Simulation summary

| compound | space group | functional | result | experiment |
|---|---|---|---|---|
| ThPu2O6 | P-3m1 | r2SCAN | Pu-site μ_spin magnitude (incl. SOC) 3.56 μB; total spin moment M_spin with spin–orbit coupling (SOC) 7.69 μB per formula unit | - |
| Cs2BaOsO6 | Fm-3m | r2SCAN | G 32.0 GPa; E 83.2 GPa; Poisson coefficient 0.30; ρ 6.26 g/cm3; bulk modulus −V(∂P/∂V) 70.1 GPa; universal anisotropy factor A_U 0.66 | - |
| Zn4InSe5 | R3m | r2SCAN+rVV10 | ρ 5.28 g/cm3 | - |
| Mn3O4F2 | P-1 | r2SCAN+U shifted to the HSE06 gap | n (λ = 589 nm, E at 43° to a) 2.49; refractive index at 589 nm for light polarized at 56° to b 2.56; n(589 nm) at 30° from c 2.62 | - |
| VGaAl | No. 139 | r2SCAN | magnitude of the Ga quadrupole coupling constant 22.0 MHz; max. NQR freq. (Ga) 11.0 MHz; electric field gradient V_zz at Al -2.21 ×10²¹ V/m²; electric field gradient asymmetry η at the aluminum nucleus 0.00; magnitude of the Al quadrupole coupling constant 7.83 MHz; max. NQR freq. (Al) 2.35 MHz | - |
| Na2BiSbO4 | C2 | r2SCAN shifted to the HSE06 gap | refractive index n (λ → ∞) 2.13; electronic dielectric constant 4.53; refractive index at 589 nm 2.27; static electronic birefringence 0.151; Δn at 589 nm 0.265; E_onset (direct absorption, α = 1/μm) 2.31 eV | - |
| La3Au4Ge4 | C2/m | r2SCAN | mean La Bader volume 22.6 Å3; mean Au Bader volume 24.8 Å3; mean Ge Bader volume 20.6 Å3 | - |
| FrK2Au3Sb2 | R-3m | r2SCAN+rVV10 | enthalpy of formation -0.5 eV/atom | - |
| NiSbS | No. 31 | HSE06 | calculated energy gap 0.0 eV | NiSbS (P213): band gap = 0 eV (metallic, no gap) |
| La6Zn5Al | Cmmm | r2SCAN | 3p-projected electron count per Al site in the occupied bands 2.1; occupied Al 3p band centre relative to E_F -1.38 eV | - |
| KPt5 | No. 191 | r2SCAN | mean net atomic charge of K from Bader analysis 0.76 e; mean net atomic charge of Pt from Bader analysis -0.15 e | - |
| FeNi3Ga2 | No. 164 | r2SCAN | nearest-neighbour Ni–Ga distance 2.45 angstrom; nearest-neighbour Fe–Ni distance 2.48 angstrom | - |
| Sc2MoFe3 | P63/mmc | r2SCAN | imaginary part of the interband dielectric function at 0.5 eV 85; imaginary part of the interband dielectric function at 0.75 eV 54; imaginary part of the interband dielectric function at 1 eV 41; imaginary part of the interband dielectric function at 1.25 eV 39; imaginary part of the interband dielectric function at 1.5 eV 31; imaginary part of the interband dielectric function at 2 eV 20 | - |
| Cs4AuH2Cl | No. 10 | r2SCAN+rVV10 | effective electron mass in the b direction 0.30 m0; effective mass of electrons at an angle of 12° to [101] 0.57 m0; effective mass of electrons at an angle of 12° to [10−1] 2.0 m0 | - |
| CaPtP | No. 26 | r2SCAN | Fermi-level DOS projected onto Ca 3d orbitals (per eV per Ca atom) 0.051; Fermi-level DOS projected onto Pt 5d orbitals (per eV per Pt atom) 0.028; Fermi-level DOS projected onto P 3p orbitals (per eV per P atom) 0.034 | - |
| CaLa2ScBi4 | No. 10 | r2SCAN+rVV10 | calculated electronic band gap E_g with SOC included 0.00 eV | - |
| Pd2PtAg2 | No. 166 | r2SCAN | magnetisation μ_0M 0.10 T; spin polarization at the Fermi level -26 % | - |
| YMnGe3 | No. 194 | r2SCAN | Fermi-level DOS projected onto Y 4d orbitals (per eV per Y atom) 0.42; Fermi-level DOS projected onto Mn 3d orbitals (per eV per Mn atom) 0.54; Fermi-level DOS projected onto Ge 4s orbitals (per eV per Ge atom) 0.085; Fermi-level DOS projected onto Ge 4p orbitals (per eV per Ge atom) 0.23 | - |
| LiCaSi2 | No. 62 | r2SCAN | unscreened intraband plasma energy 2.86 eV; lowest bare plasma energy over all polarisations 2.07 eV; lowest bulk plasmon energy 13.72 eV; solar energy absorption of an opaque layer 61 %; luminous transmittance of a 10 nm thick film 40 %; width of the hyperbolic frequency range 0.00 eV | - |
| LiIrSn4 | I4/mcm | r2SCAN | avg. Im ε_inter for λ from 800 to 2500 nm 28 | - |
| Ir2Si | No. 225 | r2SCAN | mean net atomic charge of Ir from Bader analysis -0.92 e; mean net atomic charge of Si from Bader analysis 1.85 e | - |
| Sr3Zn2Ga3 | Cmcm | r2SCAN | Drude plasma energy ħΩ_p 2.79 eV; v_F,rms 3.52 ×10⁵ m/s; ρ_0 × λ 25.1 ×10⁻¹⁶ Ω m²; ω_p,min 2.19 eV; highest plasma frequency ω_p in any direction 3.63 eV; figure of merit ρλ along the optimal transport axis 16.0 ×10⁻¹⁶ Ω m² | - |
| YbIn | No. 221 | r2SCAN | Drude plasma energy ħΩ_p 4.70 eV; v_F,rms 5.56 ×10⁵ m/s; ρ_0 × λ 12.9 ×10⁻¹⁶ Ω m² | - |
| Sr2InSe4 | P-1 | r2SCAN+rVV10 | enthalpy of formation -1.6 eV/atom | - |
| Pt12Ga3Ge | P4/mmm | r2SCAN | colour parameter L* 84; CIE 1976 a* coordinate -1; color parameter b* 0.00; C*_ab 1 | - |
| CuGe2SiAs4 | No. 42 | r2SCAN | R at λ = 450 nm 43 %; R at λ = 550 nm 41 %; R at λ = 633 nm 38 %; R at λ = 650 nm 38 % | - |
| RbNa2TaSe4 | No. 121 | r2SCAN+rVV10 | band gap pressure coefficient -20.3 meV/GPa; calculated band-gap deformation potential dE_g/d ln V 0.42 eV; calculated hydrostatic deformation potential of the lowest direct gap (dE/d ln V) 0.42 eV; bulk modulus −V(∂P/∂V) 20.5 GPa | - |
| ScRhSn | P63/mmc | r2SCAN | Fermi-level density of states 0.42 per eV per atom | - |
| Ta2Be | I4/mcm | r2SCAN | worst-axis ρ_0λ 14.6 ×10⁻¹⁶ Ω m² | - |
| NbIr2Te6 | No. 12 | r2SCAN+rVV10 | D(E_F) with spin-orbit interaction 0.47 per eV per atom | - |
| Hf3Co2Ni3 | No. 189 | r2SCAN | nearest-neighbour Ni–Ni distance 2.48 angstrom; nearest-neighbour Co–Ni distance 2.51 angstrom; nearest-neighbour Hf–Co distance 2.58 angstrom | - |
| RbAgHgCl4 | P21/m | r2SCAN+rVV10 | nearest-neighbour Hg–Cl distance 2.40 angstrom; nearest-neighbour Ag–Cl distance 2.65 angstrom; nearest-neighbour Rb–Cl distance 3.23 angstrom | - |